Computed values

Calculations on GeSiO4 in P63mc (at 10 GPa) with PBEsol yield a volume per atom of 18.1 A^3/atom.
With LAK, we obtain for Na2H8AsPO10 in Pm a volume per atom of 9.7 A^3/atom.
Calculations on MoSSe in P6̄m2, no. 187 (+5.4% shear deformation between [11̄00] and [112̄0]) with LDA yield a strain-induced change in total energy of 13.91 meV per atom and a τ_shear of 4.466 GPa.
With PBEsol, we obtain for monoclinic cobalt diantimonide a formation energy per atom of -0.23 eV atom⁻¹. As measured, CoSb2 (P21/c) has a formation enthalpy of -54 kJ/mol, or -0.187 eV/atom (298 K).
Calculations on In₆P₅As in P3m1, no. 156 with PBEsol (remark: without LO-TO splitting) yield a highest-frequency Γ mode without LO–TO splitting of 328 1/cm.
Calculations on ReNbS₃Se in P3m1, no. 156 with PBE (remark: doubtful: it includes the strain energy of another functional's geometry) yield a formation energy per atom of -0.62 eV atom⁻¹.
Calculations on cubic HfO2 in Fm-3m with PBE+D3(BJ) yield a volume per atom of 10.9 A^3/atom. Measurements on it find a volume of 11.15 Å³/atom (diffraction).
Calculations on the bismuth lutetium aluminum oxide Bi₂LuAlO₆ in R3, no. 146 with RPBE yield a calculated band-gap energy of 2.97 eV.
Calculations on zinc-blende AlAs in F-43m (-2% biaxial strain in the (001) plane) with PBE yield a strain-induced change in total energy of 6.634 meV per atom and a mean biaxial stress (tension positive) of -2.287 GPa.
With SevenNet-l3i5 (machine-learned potential), we obtain for MnCoNi2 in F-43m a formation energy per atom of 0.03 eV atom⁻¹.
Calculations on Sc2O2Te in I4/mmm with SevenNet-0 (machine-learned potential) yield a formation energy per atom of -2.79 eV atom⁻¹.
With PET-OMat-S (machine-learned potential), we obtain for Ge₃Sn in P6₃mc, no. 186 a volume per atom of 27.1 A^3/atom.
With PBE+D3(BJ), we obtain for WSeTe in P6₃mc, no. 186 (-2.25% (0001) biaxial strain, out-of-plane dimension fixed) a strain-induced change in total energy of 14.67 meV per atom and a mean biaxial stress (tension positive) of -5.017 GPa.
Calculations on Mn₂SSe in P3m1, no. 156 with WC (remark: not the ground state) yield a magnetization M of 2.45 μ_B/atom.
Calculations on delafossite TaAgN₂ with LDA+U yield a harmonic average of the effective mass of holes over crystal directions of 0.317 mₑ.
With PBEsol, we obtain for BaInO2I in Cmcm a formation energy per atom of -1.90 eV atom⁻¹.
With RPBE, we obtain for GaAlNAs in P3m1 (-2.4% biaxial strain in the (0001) plane) (remark: doubtful) an average v_F of 4.524 10⁵ m/s.
With LDA, we obtain for Al4HfZrC5 in R3m (remark: doubtful: it includes the strain energy of another functional's geometry) a formation energy per atom of -0.43 eV atom⁻¹.
Calculations on Au₃AgIn intermetallic in P3m1, no. 156 with PET-OMat-S (machine-learned potential) yield a lowest zone-centre optic mode frequency (negative when imaginary) of 45.62 1/cm.
Calculations on the tungsten chromium oxide WCrO₄ in Cmmm, no. 65 (+1.5% uniaxial strain parallel to [001]) with PBE yield a mean density of states in a window of roughly ±0.4 eV centred on E_F of 0.206 states/eV per atom, a maximum atom-resolved spin moment of 2.708 Bohr magnetons, a strain-induced change in total energy of 1.535 meV per atom and a uniaxial normal stress (compression negative) of 2.982 GPa.
With HSE06, we obtain for w-BN in P63mc a calculated band-gap energy of 6.51 eV. When BN (hexagonal layered, P63/mmc) is measured, the band gap is 6.08 eV (two-photon excitation spectroscopy).
Calculations on SbVTe₄ in P6̄m2, no. 187 with PBE+D3(BJ) yield a volumetric mass density of 7.119 g cm⁻³, a mean nearest-neighbour distance of 2.864 angstrom, a unit cell dimension a of 3.617 angstrom, a c-axis length of 14.06 angstrom and a mean bond length between the Te site and its 3 nearest neighbours of 2.864 angstrom.
With PBEsol, we obtain for Zn4S3Te in Cm (-3% biaxial strain in the (001) plane) a m_e* of 0.16 mₑ.
With PET-OMAD-S (machine-learned potential), we obtain for Zn3P2 in Ia-3 (at 10 GPa) a volume per atom of 16.2 A^3/atom. When Zn3P2 (P42/nmc) at ambient pressure is measured, the volume is 18.59 Å³/atom (diffraction).
With PBE, we obtain for Fe₂CoPd intermetallic in P4/mmm, no. 123 (biaxially strained by -1.5% in the (001) plane) (remark: without LO-TO splitting) a highest-frequency Γ mode without LO–TO splitting of 249 1/cm.
With TPSS, we obtain for Ru5Si3 in Pbam (+1.6% biaxial strain in the (001) plane) a calculated band-gap energy of 0.00 eV.
Calculations on Cu₃TeS₃Cl in R3m, no. 160 (biaxially strained by +2% in the (0001) plane) with PBEsol yield a strain component in the direction normal to (0001) of -1.429 %.
Calculations on the thallium indium gallium selenide Tl₂InGaSe₄ in I4̄2m, no. 121 with PBE yield a volume per atom of 28.8 A^3/atom.
Calculations on NiMnAsBr in P3m1, no. 156 with PBEsol yield a unit cell dimension a of 3.567 angstrom, a c-axis length of 6.156 angstrom, a volumetric mass density of 6.573 g cm⁻³, a mean nearest-neighbour distance of 2.467 angstrom, a shortest center-to-vertex distance in the Ni coordination polyhedron of 2.345 angstrom and a longest Ni bond length in the first coordination shell of 2.808 angstrom.
With PBE, we obtain for CrWN2 in Pmm2 (+2% uniaxial strain along [010]) a mean density of states in a window of roughly ±0.2 eV centred on E_F of 0.673 states/eV per atom, an average v_F of 3.206 10⁵ m/s, a strain-induced change in total energy of 6.767 meV per atom and a uniaxial normal stress (compression negative) of 11.20 GPa.
With PBE, we obtain for the indium aluminum nitride In₂AlN₃ in P3̄m1, no. 164 a harmonic average of the effective mass of holes over crystal directions of 0.648 mₑ.
With MS2, we obtain for LiBaBi intermetallic in P6̄m2, no. 187 a m_e* of 0.09 mₑ.